First-principles data

At the PBEsol level, Mn1 Nb4 in I4/m, #87 (+1% isotropic strain within the (001) plane) (remark: without LO-TO splitting) shows a top zone-centre optical mode of 252 cm^-1.
When unstrained Pd (phase not stated) is measured, the band gap is 0 eV (a metal, no gap). According to LAK, dhcp palladium in P63/mmc, #194 (under uniaxial strain of +0.8% in the [11-20] direction) has a calculated bandgap of 0.00 eV.
According to HSE06, Ta2Nb4C3 in P-3m1 has a calculated bandgap of 0.00 eV.
According to r2SCAN+D3(BJ), Al3 F4 Ga1 S4 in P3m1, #156 has an enthalpy of formation of -2.10 eV atom⁻¹.
At the PBEsol level, Y2MgAl in P4/mmm (on the lattice of Y2ZnAl) shows a density of states within about 0.2 eV of the Fermi energy of 0.703 states/eV per atom, an average electron speed at the Fermi level of 2.807 10⁵ m/s, an intraband plasma frequency ωp (isotropic average) of 2.913 eV, a ħω_p,ab of 2.769 eV, an ωp ∥ c of 3.181 eV and a ⟨ρλ⟩ (orientational average) of 19.98 10⁻¹⁶ Ω m².
According to MGGAC, Al2 S1 Se1 in P2/m, #10 has a harmonic mean of the directional hole effective masses of 1.088 mₑ.
According to r2SCAN, Al2 Gd1 Pt5 in I4/mmm, #139 has a density of states within about 0.2 eV of the Fermi energy of 0.218 states/eV per atom, a near-EF spin polarization of -5.15 %, a polycrystalline shear modulus in the Voigt-Reuss-Hill approximation of 68.41 GPa, a Young's modulus (Voigt–Reuss–Hill average) of 182.9 GPa, an elastic tensor component C11 of 266.8 GPa and an elastic tensor component C12 of 148.2 GPa.
At the r2SCAN+D3(BJ) level, Ca1 O4 Y2 in Cmcm, #63 shows a calculated smallest direct gap of 3.785 eV.
At the PBEsol level, Ba1 Li2 O4 Ti1 in I-42m, #121 (remark: without LO-TO splitting) shows a top zone-centre optical mode of 713 cm^-1.
At the HSE06 level, F1 Pr1 Se1 in P4/nmm, #129 shows a calculated bandgap of 1.71 eV.
At the r2SCAN level, Cr1 F6 Y1 in R-3, #148 (remark: without LO-TO splitting) shows a top zone-centre optical mode of 651 cm^-1.
According to r2SCAN+D3(BJ), F6 Na1 Os1 in R-3m, #166 has an enthalpy of formation of -2.30 eV atom⁻¹.
At the r2SCAN level, In3 N7 Sc4 in R3m, #160 (under uniaxial strain of -4.5% in the [0001] direction) (remark: without LO-TO splitting) shows a top zone-centre optical mode of 655 cm^-1.
As measured, unstrained SiC (3-layer polytype, F-43m) has a highest zone-centre phonon of 795 cm⁻¹ (Raman). At the HSE06 level, 4H-silicon carbide in P63mc, #186 (under +4.5% shear between [0001] and [1-100]) (remark: without LO-TO splitting) shows a top zone-centre optical mode of 942 cm^-1.
According to HSE06, Hg2 Mg1 Sn1 Te4 in I-4, #82 has a density of 5.821 g/cm^3, an average nearest-neighbor distance ⟨dNN⟩ of 2.863 Å, a lattice parameter a of 6.708 Å, a unit-cell edge length c of 13.37 Å and an average of the 4 shortest interatomic distances from the Sn site of 3.086 Å.
According to r2SCAN, potassium tantalum oxide (KTaO3) in Pm-3m, #221 (-0.75% isotropic strain within the (110) plane) has a strain-induced change in total energy of 2.108 meV/atom and an avg. in-plane stress (+ = tension) of -3.269 GPa.
According to HSE06+BSE, Ba1 O7 Si2 Zr1 in C2, #5 has a ground-state direct-exciton binding energy of 1.388 eV, an optical gap (lowest bright exciton) of 5.099 eV and a n_BSE(589 nm) of 1.929.
At the PET-OMat-S (machine-learned potential) level, Ca1 Ga1 La1 Pd1 in F-43m, #216 shows a volume per atom of 24.8 Å3/atom.
Experimentally, unstrained ZnS (zincblende, F-43m) has a band gap of 3.8 eV (direct). According to PBEsol+D3, zinc(II) sulfide (ZnS) in P3m1, #156 (-1% isotropic strain within the (11-20) plane) has a calculated bandgap of 2.29 eV.
According to r2SCAN+rVV10, Nb1 O5 V1 in Pmn21, #31 (remark: doubtful: it includes the strain energy of another functional's geometry) has an E_mix (ref. V2O5 and Nb2O5, both Pmmn) of 19.04 meV/atom.
According to PBEsol, Pt1 Rb2 Te2 in Immm, #71 has a calculated smallest direct gap of 1.375 eV.
According to MACE-MPA-0 (machine-learned potential), TaCo5 in Cmmm has a lowest q = 0 optical phonon frequency ν_opt (minus sign if imaginary) of 117.2 cm^-1.
At the LDA level, As1 Ca1 La1 Te1 in R3m, #160 shows a volume per atom of 29.1 Å3/atom.
According to HSE06, TaPd3 in I4/mmm (on the lattice of TaNi3) has a density of states within about 0.2 eV of the Fermi energy of 0.212 states/eV per atom and an average electron speed at the Fermi level of 8.086 10⁵ m/s.